First-principles data

cubic PdCo [Pm-3m] by MEAM (force field) => cell volume per atom 13 Å3/atom
wurtzite AlN [P63mc] by LDA => cell volume per atom 10 Å3/atom; vs experiment: volume = 10.43 Å³/atom (diffraction)
HfGeTiSiO8 [I-4m2], at 20 GPa by PBEsol => cell volume per atom 10 Å3/atom
CdZrO3 [R3c], +0.5% biaxial strain in the (10-10) plane by MACE-MPA-0+D3(BJ) (machine-learned potential) => cell volume per atom 13 Å3/atom
monoclinic Ni3FeB4 [Pm] by PBEsol => cell volume per atom 8 Å3/atom
BaMgFeH6 [F-43m] by SevenNet-0 (machine-learned potential) => cell volume per atom 11 Å3/atom
orthorhombic potassium thioantimonate, biaxial ε_∥ = -1%, (001) plane by PBE => cell volume per atom 30 Å3/atom; vs experiment: unstrained K3SbS4 (Cmc21): volume = 29.12 Å³/atom (diffraction)
monoclinic In2AgNi [C2/m] by PBEsol => cell volume per atom 19 Å3/atom